DFT results

r2SCAN+U predicts that MnSnF$_{4}$ (P$\bar{1}$) has a calculated least direct gap of 3.43 eV. hybrid DFT (HSE06) gives AgIr(SO$_{4}$)$_{2}$ (C2/m) a calculated least direct gap of 3.68 eV. hybrid DFT (HSE06) predicts that Al2SiO5 (Pnnm) has a calculated least direct gap of 6.83 eV. Experiment gives it a band gap of 9.2 eV (andalusite, 300 K, normal-incidence specular reflectance). hybrid DFT (HSE06) predicts that calcium nitride hydride (R$\bar{3}$m) has a calculated least direct gap of 2.94 eV. hybrid DFT (HSE06) predicts that Ba$_{3}$Lu$_{2}$O$_{6}$ (I4/mmm) has a calculated least direct gap of 3.87 eV. hybrid DFT (HSE06) predicts that InGa2AlO6 (P-1) has a calculated least direct gap of 4.18 eV. hybrid DFT (HSE06) gives BaSiSe$_{3}$ (C2/m) a calculated least direct gap of 3.11 eV. hybrid DFT (HSE06) predicts that cubic indium phosphide (F$\bar{4}$3m) has a calculated least direct gap of 1.36 eV, a density of 4.70 g/cm³ and an energy above competing phases of -260 meV/atom. Experiment gives InP (F-43m) a band gap of 1.34 eV (zinc blende, 300 K) and a density of 4.81 g/cm³. hybrid DFT (HSE06) gives AgMgGaSe3 (Cm) a calculated least direct gap of 1.32 eV. hybrid DFT (HSE06) gives Ruddlesden-Popper SrLa$_{2}$Al$_{2}$O$_{7}$ a calculated least direct gap of 4.65 eV. hybrid DFT (HSE06) gives SrAgP (P6$_{3}$/mmc) a calculated least direct gap of 0.96 eV. hybrid DFT (HSE06) predicts that NaScTiO4 (Pmc21) has a calculated least direct gap of 4.28 eV. DFT (r2SCAN) predicts that Au$_{3}$PSe$_{4}$ (Pmn2$_{1}$) has a calculated least direct gap of 0.76 eV. hybrid DFT (HSE06) predicts that RaBrCl (Pnma) has a calculated least direct gap of 5.75 eV and a calculated band gap with spin-orbit coupling of 5.57 eV. hybrid DFT (HSE06) predicts that potassium dithionate (P321) has a calculated least direct gap of 7.01 eV. r2SCAN+U gives Li$_{3}$FeCr$_{2}$O$_{6}$ (C2/m) a calculated least direct gap of 1.68 eV. hybrid DFT (HSE06) predicts that ordered Mg$_{0.5}$Hg$_{0.5}$Te (P$\bar{4}$m2) has a calculated least direct gap of 1.41 eV. PBE0 predicts that AgAlSiO$_{4}$ (P6$_{3}$) has a calculated least direct gap of 4.66 eV, a calculated band gap with spin-orbit coupling of 4.60 eV, a density of 4.02 g/cm³ and an energy above competing phases of 15 meV/atom. hybrid DFT (HSE06) gives PtThS$_{2}$ (P3m1) a calculated least direct gap of 0.53 eV and a calculated band gap with spin-orbit coupling of 0.45 eV. hybrid DFT (HSE06) gives Li$_{8}$Sb$_{2}$Te (Immm) a calculated least direct gap of 1.43 eV and a calculated band gap with spin-orbit coupling of 1.27 eV. hybrid DFT (HSE06) predicts that Sb4Se3S3 (Pmc21) has a calculated least direct gap of 1.78 eV. Experimentally, Sb4Se3S3 (alloy, Pnma) has a band gap of 1.33 eV (nanostructure, optical absorption). hybrid DFT (HSE06) gives Rb$_{6}$O$_{2}$Te (P4/mmm) a calculated least direct gap of 0.98 eV and a calculated band gap with spin-orbit coupling of 0.94 eV. hybrid DFT (HSE06) predicts that CdAsP (I2$_{1}$2$_{1}$2$_{1}$) has a calculated least direct gap of 1.79 eV. hybrid DFT (HSE06) gives TeSe$_{5}$ (C2) a calculated least direct gap of 1.49 eV.